| crystal | space group | system | theory | volume [Å³ per atom] | experimental value |
|---|---|---|---|---|---|
| MnPtNi₂ | C2/m | - | r²SCAN+rVV10 | 12.4 | - |
| silicon dioxide (SiO₂) | P2₁/c | - | non-SCC DFTB (tight binding) | 13.3 | SiO2 (P3221): volume = 12.55 Å³/atom (diffraction) |
| Ca2Zr3O8 | C2/m | - | SevenNet-0 (machine-learned potential) | 14.7 | - |
| MgSnBi₂ | I4̄2d | - | PET-OMAD-S (machine-learned potential) | 37.3 | - |
| Zr₂N | I4₁/amd | +3% biaxial strain in the (001) plane | PBEsol | 16.6 | - |
| BaCaCuGa | R3m | - | PET-OMat-S (machine-learned potential) | 32.5 | - |
| NaLi₅ | P6̄2m | - | PBEsol | 22.8 | - |
| BaAg₂Sn₂ | I4/mmm | -0.75% biaxial strain in the (100) plane | TM | 25.8 | unstrained BaAg2Sn2 (I4/mmm): volume = 26.26 Å³/atom (diffraction) |
| Ag2CdSnSe2S2 | Pm | - | PBEsol | 25.5 | - |
| AuCuInGaSe₄ | I4̄ | - | PET-OMat-S (machine-learned potential) | 25.4 | - |
| Ba2Ca8ZnCd | I4/mmm | - | r2SCAN | 40.3 | - |
| Nb₄S₇Se | Cm | - | r²SCAN+D3(BJ) | 19.9 | - |